Computed values

formula; space group; system; method; remark; result; experimental value
tetragonal PtCoCa2N; P4/mmm; neutral Co-on-Pt antisite, 30-atom supercell, referenced to the pure elements; r2SCAN; doubtful: the cells may be in different spin or electronic states, so their differences needn't come from the stated change; formation energy 1.74 eV; -
trigonal TaHf4Se10; P-3m1; substitutional As on the Se site (site 1 of 5), 1/40 substitution; optB88-vdW; doubtful: it includes the strain energy of another functional's geometry; energy of substitution 2.03 eV; -
hexagonal NaGeP; P63mc; -; PBEsol; -; cell volume per atom 21.4 Å³/atom; -
Pd5BiSe; P4/mmm; neutral Bi vacancy, 28-atom cell, from the pure elements; TM; doubtful: it includes the strain energy of another functional's geometry; formation energy 2.95 eV; -
monoclinic Cu2SiS3; -; substitutional Ag on the Si site, 1/6 substitution; PBEsol; -; "calculated widest DOS gap near the Fermi level EF 1.020 eV; calculated gap between the highest occupied and lowest unoccupied levels 0.000 eV"; undoped Cu2SiS3 (Cc): band gap 2.56 eV (powder)
Mo3Nb2S7Se3; -; neutral vacant S site (site 6 of 7) in a sheet, periodic cell with 30 atoms; MS-PBEl; doubtful; work function 5.90 eV; -
monoclinic MnTiO4; P21/c; -; r2SCAN+rVV10; -; maximum site-projected spin moment 2.553 Bohr magnetons; -
orthorhombic Zn2MgSSe2(010) surface; Imm2; 10.0 Å thick; PBEsol+D3(BJ); -; VBM depth below vacuum 5.84 eV; -
SrGe2As2; R-3m; -; r2SCAN+rVV10; -; ΔEf -0.48 eV/atom; -
tetragonal USiS; P4/nmm; neutral H at an interstitial site, periodic cell with 24 atoms; PBEsol; -; "electronic density of states near the Fermi level (within about 0.4 eV) 1.536 states/eV per atom; spin polarization near the Fermi level 52.83 %; total spin moment per cell 14.01 Bohr magnetons; maximum site-projected spin moment 1.438 Bohr magnetons"; -
PdCo2AuIn6; Pm; -; SCAN; -; electronic density of states near the Fermi level (within about 0.4 eV) 0.528 states/eV per atom; -
cubic SnTlCaNa; F-43m; -; r2SCAN; -; "a-axis lattice constant 7.623 Å; density 5.791 g/cc; mean NN distance 3.301 Å; Na–neighbour distance averaged over the 8 closest atoms 3.301 Å"; -
orthorhombic KRbC2(010) surface; Pnma; 14.3 Å thick; HSE06; -; "mean NN distance 2.115 Å; film thickness measured between the outermost atomic centers 11.74 Å; shortest interatomic distance 1.255 Å"; -
orthorhombic AlIrLa; Pnma; neutral Al-on-La antisite, 24-atom supercell, referenced to the pure elements; rev-vdW-DF2; doubtful: it includes the strain energy of another functional's geometry; formation energy 1.04 eV; -
monoclinic Sn2MnO2Cl2; C2/m; -; HSEsol; not the ground state; conduction-band effective mass 0.41 m₀; -
cubic InPt7; Fm-3m; substitutional Cd on the In site, 1/8 substitution; SG4; -; electronic density of states near the Fermi level (within about 0.4 eV) 1.142 states/eV per atom; -
α-UO3; P-3m1; (10-10) surface, 19.5 Å film; HSE06; -; calculated direct gap Eg,dir 3.173 eV; bulk UO3 (P21): band gap 2.17 eV (experimental value quoted from Idriss)
tetragonal GaAu2CaGe; P4/nmm; neutral Au-on-Ge antisite, 30-atom supercell, referenced to the pure elements; rMS-RPBEl; doubtful: it includes the strain energy of another functional's geometry; formation energy 0.59 eV; -
tetragonal RuS; P4/nmm; sheet, 2 ML; r2SCAN+rVV10+SOC; -; electronic density of states near the Fermi level (within about 0.2 eV) 0.281 states/eV per atom; -
trigonal Pd2TeSe6(11-20) surface; P-31m; 10.1 Å thick; HSE06; -; VBM depth below vacuum 5.39 eV; -
monoclinic Zn2Hg3Te5; Cm; substitutional Cl on the Te site (site 4 of 5), 1/15 substitution; HSE06; -; "calculated widest DOS gap near the Fermi level EF 0.292 eV; calculated gap between the highest occupied and lowest unoccupied levels 0.000 eV"; -
tetragonal Sn2Pd4La(001) surface; P42/mnm; 6.3 Å thick; HSE06; -; calculated band-gap energy 0.00 eV; -
monoclinic ThLi2Cs2Se4; C2/m; neutral Li-on-Se antisite (3-fold site), 27-atom supercell, referenced to the pure elements; PET-OMat-S (machine-learned potential); -; formation energy 5.12 eV; -
MnSn4; Fmmm; neutral O interstitial, 30-atom cell, Mn-rich; LDA; doubtful: it includes the strain energy of another functional's geometry; formation energy -0.88 eV; -